Calculated properties

Calculations on Al₇P₆Sb (Cm, No. 8) (0.5 GPa) with GFN1-xTB (tight binding) yield an average volume per atom of 22 Å³/atom.
Calculations on PdAgSn₄ (P4/mmm, No. 123) with LDA yield an average volume per atom of 23 Å³/atom.
With r²SCAN, we obtain for Pb4CdS3Se2 (I4/mmm) (+2.4% uniaxial strain along [001]) an average volume per atom of 28 Å³/atom.
Calculations on CoMo₁₁ (Immm, No. 71) with EAM (force field) yield an average volume per atom of 15 Å³/atom.
With PBEsol, we obtain for BaIrPb (P4/nmm, No. 129) an average volume per atom of 28 Å³/atom.
With SOGGA11, we obtain for Hg₆ZnCd₅Se₄Te₈ (Fmm2, No. 42) an average volume per atom of 36 Å³/atom.
Calculations on Cs₂SiF₆ (Fm-3m, No. 225) ((111) in-plane biaxial strain of +2%) with PET-OMat-S (machine-learned potential) yield an average volume per atom of 21 Å³/atom. As measured, unstrained Cs2SiF6 (Fm-3m) has a volume of 19.52 Å³/atom (diffraction).
Calculations on Sc₆YGaN₈ (C2, No. 5) with PET-OMAD-S (machine-learned potential) yield an average volume per atom of 11 Å³/atom.
With MACE-MPA-0 (machine-learned potential), we obtain for FePb₂SeTe₂ (C2/m, No. 12) (remark: doubtful: the cells may differ in a second way, such as a distortion that only some of them made, so their differences needn't come from the stated change) an average volume per atom of 29 Å³/atom.
With AM05+U, we obtain for GdNiO2 (P4/mmm) an average volume per atom of 12 Å³/atom.
With r²SCAN+rVV10, we obtain for V₂Sn₂S₇Se (P3m1, No. 156) an average volume per atom of 21 Å³/atom.
With PBEsol, we obtain for SiC (P-4m2, No. 115) an average volume per atom of 10 Å³/atom. Experiment gives SiC (R3m) a volume of 10.34 Å³/atom (diffraction).
Calculations on Zr₅As₄ (P6₃/mcm, No. 193) with PET-MAD-S 1.6 (machine-learned potential) yield an average volume per atom of 19 Å³/atom.
With r²SCAN, we obtain for AuSi2 (Pbca) an average volume per atom of 17 Å³/atom.
With LDA, we obtain for As₄S₃ (R-3m, No. 166) (remark: doubtful: it relaxed to a cell whose proportions differ from the given one's by over 8%) an average volume per atom of 20 Å³/atom. Experimentally, As4S3 (Pnma) has a volume of 26.08 Å³/atom (diffraction).
Calculations on AgHgPS₄ (I-4, No. 82) with HSE06 yield an average volume per atom of 25 Å³/atom.